{"compound": "orthorhombic Ba2YGaTe5", "space_group": "Cmc21, no. 36", "system": "on the r2SCAN+rVV10 structure", "method": "G₀W₀@r2SCAN, plus r2SCAN's shift by spin-orbit coupling", "computed E_gap [eV]": 1.3, "lab value": "band gap = 1.08 eV (powder, diffuse reflectance)"}
{"compound": "monoclinic Tl2TeI6", "space_group": "P21/c, no. 14", "method": "r2SCAN+rVV10", "atomization energy per atom [eV per atom]": 2.20}
{"compound": "tetragonal HgCl (mercurous chloride)", "space_group": "I4/mmm, no. 139", "method": "optB88-vdW", "volume per atom [Å³/atom]": 28, "lab value": "volume = 27.35 Å³/atom (diffraction)"}
{"compound": "orthorhombic CaMn2O4", "space_group": "Pbcm, no. 57", "method": "rVV10", "lattice parameter a [Å]": 3.209, "cell parameter along the b axis [Å]": 10.036, "unit-cell parameter c [Å]": 9.735, "lab value": "a = 3.159, b = 9.996, c = 9.678 Å (300 K, diffraction, on the paper's own axes)"}
{"compound": "trigonal Cs2HfF6 (cesium hexafluorohafnate)", "space_group": "P-3m1, no. 164", "method": "RPBE", "remark": "the highest of several in any direction", "Γ-point LO phonon wavenumber [cm⁻¹]": 485}
{"compound": "orthorhombic PbVO2(SeO3)F", "space_group": "Pbca, no. 61", "method": "optB88-vdW", "computed E_gap [eV]": 2.7, "lab value": "PbVO2(SeO3)F (orthorhombic): band gap = 2.69 eV"}
{"compound": "eitelite Na2Mg(CO3)2", "method": "r2SCAN+rVV10", "volume per atom [Å³/atom]": 10, "lab value": "volume = 10.52 Å³/atom (diffraction)"}
{"compound": "monoclinic CaFeSi2O6", "space_group": "C2/c, no. 15", "method": "vdW-DF-cx", "Fe spin moment [μB]": 3.38}
{"compound": "orthorhombic CuSe3Br", "space_group": "Pmna, no. 53", "method": "HSEsol", "computed minimum direct energy gap [eV]": 2.14}
{"compound": "cesium nitrate-II", "method": "rev-vdW-DF2", "computed minimum direct energy gap [eV]": 3.38}
{"compound": "SmBiW2O9", "space_group": "Pnma", "method": "AM05", "volume per atom [Å³/atom]": 14, "lab value": "volume = 14.09 Å³/atom (293 K, diffraction)"}
{"compound": "C16 Zr2Ni", "space_group": "I4/mcm", "method": "revTPSS", "elastic stiffness c33 [GPa]": 176, "elastic stiffness c44 [GPa]": 30.4, "elastic stiffness c66 [GPa]": 12.8, "lab value": "C33 = 147 GPa (CuAl2 (C16) type), C44 = 23.99 GPa (single crystal, 293 K), C66 = 9.66 GPa (single crystal, 293 K)"}